Calculations on Ba₂ZnO₃ (C2/c) with r2SCAN+rVV10 yield a D_calc of 6.25 g/cc, an energy above the convex hull of competing phases of -37 meV atom⁻¹ and a cohesive energy (E_coh) of 4.95 eV atom⁻¹. Calculations on LT-TiPtGe with HSEsol yield an optical permittivity ε_opt of 15.65, a frequency of the lowest-lying optic mode at the zone centre of 210 cm⁻¹ and a maximum phonon frequency ω_max at Γ (with NAC) of 289 cm⁻¹. With strained cells' levels (r2SCAN, without spin-orbit coupling), we obtain for ordered CuIn₀.₅Al₀.₅Se₂ (I-4) a CBM deformation potential E_def of 5.4 eV. With r²SCAN, we obtain for Mg₂Cu₃Zn (P6₃/mmc) a ΔE_f of -0.17 eV atom⁻¹. Calculations on HfTaC2 (R-3m) with r²SCAN yield a root mean square Fermi velocity of 8.30 10⁵ m/s, a plasma frequency for light polarized along a of 6.31 eV, a plasma frequency along the b axis of 6.31 eV and a ħω_p,c of 6.66 eV. Calculations on YZr₂Bi (Cmcm) with r²SCAN yield a cell volume per atom of 26.2 A^3/atom. Calculations on Zr₃WN₆ (I2₁3) with HSE06 yield a calculated bandgap of 1.96 eV. With HSE06, we obtain for LuAl₃C₃ (Pbca) (temperature: 300) a relative contribution of four-phonon processes to the scattering of heat-carrying modes at 300 K, from the Boltzmann transport equation with HSE06 of 15.4 % and a cutoff MFP giving half of the total lattice thermal conductivity at 300 K by the BTE with the HSE06 hybrid functional of 14.9 nm. Calculations on Pa3Al (I4/mmm) with r²SCAN yield a shear elastic modulus of 56 GPa and a tensile modulus of 142 GPa. With r²SCAN, we obtain for Ti₅NbMn₄ (P4/mmm) a second-highest principal plasma energy divided by the highest of 1, a solar absorptance of a flat surface of 41 %, a daylight transmittance at a film thickness of 10 nm of 23 %, a quasi-static Q_LSPR (−ε_1/ε_2) at 633 nm of 0.00, a reflectivity at 633 nm of 52 % and a difference in %R between polarizations (λ = 633 nm) of 2 points. When ZrGa3 (I4/mmm) is measured, the volume is 17.21 Å³/atom (diffraction). With r²SCAN, we obtain for ZrGa₃ (I4/mmm) a cell volume per atom of 17.2 A^3/atom. When CeCu2In (Fm-3m) is measured, the ordered moment is 0.4 μB (single crystal, for Ce, neutron scattering). With r²SCAN, we obtain for CeCu2In (Fm-3m) (remark: the magnetic order is undecided) a maximum local magnetic moment of 0.79 Bohr magnetons, a saturation magnetic polarisation J_s of 0.13 T, a magnitude of the spin polarisation P at the Fermi energy of 63 % and a min(E_non-FM) − E_FM of 0.0 meV per magnetic atom. With r²SCAN, we obtain for Ti3GeC (Cmcm) a shear elastic modulus of 106 GPa and a tensile modulus of 262 GPa. Calculations on Hf2AlC MAX phase (P63/mmc) with r²SCAN yield a ΔE_f of -0.77 eV atom⁻¹. With r²SCAN, we obtain for EuGd₂Te₄ (P2/m) (remark: the magnetic order is undecided) a magnetic moment per atom of 3.00 μ_B/atom. Calculations on the (111) surface of Zr2Co2In (P4/mbm) with r²SCAN yield a vacuum work function of 3.83 eV. Calculations on Cd₂OTe (I-42d) with r²SCAN yield a shear elastic modulus of 15 GPa and a tensile modulus of 41 GPa. With r2SCAN, harmonic, we obtain for ordered Sn₀.₂₅Ge₀.₅Si₀.₂₅ (I-42d) an upper limit of the r2SCAN phonon spectrum of 392 cm⁻¹, a lowest cell-doubling phonon frequency (r2SCAN, negative if imaginary) of 57 cm⁻¹, an edge wavenumber ratio ν_high/ν_low for the first gap in the r2SCAN lattice vibration spectrum (1 in the absence of a gap) of 1.48 and a volumetric heat capacity at 298 K in the harmonic approximation (r2SCAN) of 1.52 MJ/(m³·K). With DD-r2SCANH with spin-orbit coupling, we obtain for Ba3Lu2O5Te (P4/mmm) a calculated bandgap of 3.46 eV. With r2SCAN with independent particles and HSE06's gap, at long wavelengths, we obtain for Cu₂MgSiTe₃Se (Cm) an IPA birefringence Δn(0) in the static limit of 0.143 and an index of refraction n(λ → ∞) at the independent-particle level of 2.86. Calculations on ScTi₄N₅ (C2/m) with phonons alone in r2SCAN, at 300 K yield an electron λ_mfp (300 K, r2SCAN) of 4.0 nm. With strained cells' stresses (r2SCAN+rVV10), we obtain for BaCdO₂ (Pnma) (temperature: 300, carriers: electrons, doping: 19) a longitudinal modulus used as AMSET input of 155 GPa. Calculations on YZr₂N₃ (I4/mmm) with GGA-PBEsol yield a magnetic moment per atom of 0.00 μ_B/atom. With HSE06 with independent particles, at long wavelengths, we obtain for Sr5Sb2O2 (Ima2) a static-limit birefringence Δn(0) at the HSE06 independent-particle level of 0.041 and a zero-frequency refractive index n(0) from HSE06 bands in the IPA of 2.46.